Simulation summary

Task: estimate the hybrid DFT (HSE06) result for F substituting for O (site 1 of 2) in Li2BeSiO4 (C2221) (12.5% F).
Answer: calculated maximum bandgap in the neighbourhood of the Fermi energy 3.115 eV, calculated energy gap between occupied and unoccupied states 2.225 eV, total magnetization of the cell 1 μB and max. atomic spin moment m_s 0.278 μB

Q: What does HSE06@PBE give for a neutral W-on-Mo antisite in tetragonal ordered Mo0.5W0.5O3 (P4mm, no. 99) (supercell of 32 atoms)?
A: The calculated maximum bandgap in the neighbourhood of the Fermi energy is 1.885 eV and the calculated energy gap between occupied and unoccupied states is 1.885 eV.

Task: estimate the HSE06@PBE result for BeHgZn2Te4 (Pm).
Answer: calculated maximum bandgap in the neighbourhood of the Fermi energy 1.683 eV and calculated energy gap between occupied and unoccupied states 1.683 eV

Task: estimate the DFT (PBEsol) result for orthorhombic MgN2Si (Pna21, no. 33).
Answer: calculated maximum bandgap in the neighbourhood of the Fermi energy 4.255 eV and calculated energy gap between occupied and unoccupied states 4.255 eV
Measurements on it find a band gap of 5.6 eV (wurtzite-type superstructure, orthorhombic, powder, X-ray absorption and emission spectroscopy).

Q: What does HSE06@PBE give for a neutral vacancy on the Te sublattice in cubic Be4O7Te (F-43m, no. 216) (supercell of 48 atoms) (remark: doubtful)?
A: The calculated maximum bandgap in the neighbourhood of the Fermi energy is 2.311 eV and the total magnetization of the cell is 6 μB.

Task: estimate the HSEsol result for LiAlS2 (P3m1).
Answer: calculated maximum bandgap in the neighbourhood of the Fermi energy 2.582 eV and calculated energy gap between occupied and unoccupied states 2.582 eV

Q: What does HSEsol give for Si-site Fe (site 2 of 2) in orthorhombic ordered Ge0.25Si0.75O2 (Immm, no. 71) (1 of 9 replaced)?
A: The calculated maximum bandgap in the neighbourhood of the Fermi energy is 1.751 eV, the calculated energy gap between occupied and unoccupied states is 1.751 eV, the total magnetization of the cell is 2 μB and the max. atomic spin moment m_s is 1.720 μB.

Q: What does DFT (PBE) give for Ga-site Sn in rhombohedral ordered Ga0.2Al0.8N (R3m, no. 160) (1 of 4 replaced)?
A: The calculated maximum bandgap in the neighbourhood of the Fermi energy is 2.904 eV and the calculated energy gap between occupied and unoccupied states is 0.000 eV.

Task: estimate the DFT (PBEsol) result for O-site N (next to 1 Hf and 1 Ti) in trigonal GeHfO8Ti2 (P3, no. 143) (12.5% N doping).
Answer: calculated maximum bandgap in the neighbourhood of the Fermi energy 2.632 eV

Task: estimate the DFT-LDA result for a neutral Sn self-interstitial in triclinic HfS8Se4Sn4Zr (P1, no. 1) (supercell of 36 atoms).
Answer: calculated maximum bandgap in the neighbourhood of the Fermi energy 0.463 eV and calculated energy gap between occupied and unoccupied states 0.000 eV

Q: What does PBE0@PBE give for Al-site Ga in orthorhombic Al2F8KRb (Cmmm, no. 65) (1 of 4 replaced)?
A: The calculated maximum bandgap in the neighbourhood of the Fermi energy is 9.611 eV and the calculated energy gap between occupied and unoccupied states is 9.611 eV.

Q: What does DFT (r2SCAN) give for Li-site Cd in monoclinic LiS3SbSr (P21/c, no. 14) (1 of 4 replaced)?
A: The calculated maximum bandgap in the neighbourhood of the Fermi energy is 1.080 eV and the calculated energy gap between occupied and unoccupied states is 0.000 eV.

Q: What does DFT (r2SCAN) give for Ti-site Sb in anatase (O2Ti) (25% Sb doping)?
A: The calculated maximum bandgap in the neighbourhood of the Fermi energy is 3.008 eV and the calculated energy gap between occupied and unoccupied states is 0.000 eV.
Experimentally, undoped O2Ti (I41/amd) has a band gap of 3.4 eV.

Task: estimate the PBEsol+D3 result for neutral interstitial H in rhombohedral ordered AlAs0.5Sb0.5 (R3m, no. 160) (supercell of 28 atoms).
Answer: calculated maximum bandgap in the neighbourhood of the Fermi energy 0.651 eV and calculated energy gap between occupied and unoccupied states 0.000 eV

Q: What does HSE06@PBE give for trigonal ordered CdS0.5Se0.5 (P3m1, no. 156)?
A: The calculated maximum bandgap in the neighbourhood of the Fermi energy is 1.691 eV and the calculated energy gap between occupied and unoccupied states is 1.691 eV.

Q: What does HSEsol give for an ultrathin sheet of ordered GaTe0.5Se0.5?
A: The calculated maximum bandgap in the neighbourhood of the Fermi energy is 2.002 eV and the calculated energy gap between occupied and unoccupied states is 2.002 eV.

Task: estimate the DFT (PBEsol) result for a neutral vacancy on the Ga sublattice (site 3 of 3) in trigonal Al3AsGa3P5 (P3m1, no. 156) (supercell of 36 atoms).
Answer: calculated maximum bandgap in the neighbourhood of the Fermi energy 0.742 eV and calculated energy gap between occupied and unoccupied states 0.000 eV

Q: What does DFT (PBEsol) give for Se-site S in cubic Na3SbSe4 (1 of 16 replaced)?
A: The calculated maximum bandgap in the neighbourhood of the Fermi energy is 1.038 eV and the calculated energy gap between occupied and unoccupied states is 0.910 eV.

Task: estimate the DFT (PBEsol) result for O-site N (next to 1 Ge and 2 Sn) in monoclinic ordered Sn0.5Ge0.5O2 (P2/c, no. 13) (1 of 16 replaced).
Answer: calculated maximum bandgap in the neighbourhood of the Fermi energy 1.151 eV and calculated energy gap between occupied and unoccupied states 1.151 eV

Task: estimate the HSE06@PBE result for a neutral vacancy on the Pb sublattice (3-fold site) in red lead (O4Pb3) (supercell of 28 atoms).
Answer: calculated maximum bandgap in the neighbourhood of the Fermi energy 1.226 eV and calculated energy gap between occupied and unoccupied states 1.226 eV
As measured, undoped O4Pb3 (red lead, P42/mbc) has a band gap of 2.25 eV.

Q: What does DFT (PBE) give for a neutral O interstitial in Pb2ZrTiO6 (Pmm2) (30-atom cell)?
A: The calculated maximum bandgap in the neighbourhood of the Fermi energy is 1.608 eV and the calculated energy gap between occupied and unoccupied states is 1.608 eV.

Task: estimate the PBE0 result for orthorhombic AlIn2N3 (Cmc21, no. 36).
Answer: calculated maximum bandgap in the neighbourhood of the Fermi energy 2.308 eV and calculated energy gap between occupied and unoccupied states 2.308 eV

Task: estimate the RPBE result for C-site As (next to 1 Si) in trigonal C2HfSi (P3m1, no. 156) (1 of 16 replaced).
Answer: calculated maximum bandgap in the neighbourhood of the Fermi energy 0.485 eV and calculated energy gap between occupied and unoccupied states 0.000 eV

Q: What does DFT-LDA give for MgCN2 (R-3m)?
A: The calculated maximum bandgap in the neighbourhood of the Fermi energy is 3.721 eV and the calculated energy gap between occupied and unoccupied states is 3.721 eV.